Simulation summary

DFT-PBE run on tetragonal NbTiO4 (I-4m2, tetragonal) finished: a = 3.925 Å, unit-cell parameter c = 9.791 Å, density = 4.508 g/cm^3, avg. NN distance rNN = 2.006 Å
MACE-MPA-0 (machine-learned potential) run on MnCo2Ni3 (C2/m) finished: softest optical mode frequency at q = 0 (negative if unstable) = 156.3 cm^-1
DFT (r2SCAN) run on rhombohedral ordered Ge0.3Si0.7 (R3m, rhombohedral), at the lattice parameters of Sn3Si7 finished: avg. NN distance rNN = 2.492 Å, average nearest-neighbor distance at the 4-coordinate Ge site = 2.519 Å
DFT-PBEsol run on monoclinic ordered CdAl1.5Ga0.5S4 (C2, monoclinic), (010) plane strained biaxially by +3% finished: ΔE vs. the undeformed cell = 5.028 meV atom⁻¹, mean in-plane stress σ∥ (positive = tensile) = 1.242 GPa
PBE+D3(BJ) run on CuPt-ordered InP0.5As0.5 (R3m, rhombohedral) finished: formation enthalpy = -0.2 eV/atom
PBE+U run on orthorhombic V2BiRbO7 (Pmc21, orthorhombic) finished: a = 11.03 Å, unit-cell edge length b = 5.221 Å, unit-cell parameter c = 5.314 Å
CHGNet 0.3.0 (machine-learned potential) run on CaSnO2Se (Amm2) (remark: without LO-TO splitting) finished: highest optical phonon frequency at Γ = 555 cm^-1
rev-vdW-DF2 run on 2H-NbS2, at 2 GPa (remark: without LO-TO splitting) finished: highest optical phonon frequency at Γ = 396 cm^-1; vs expt.: NbS2 (3-layer polytype, R3m) at ambient pressure: highest zone-centre phonon 450 cm⁻¹ (Raman spectroscopy)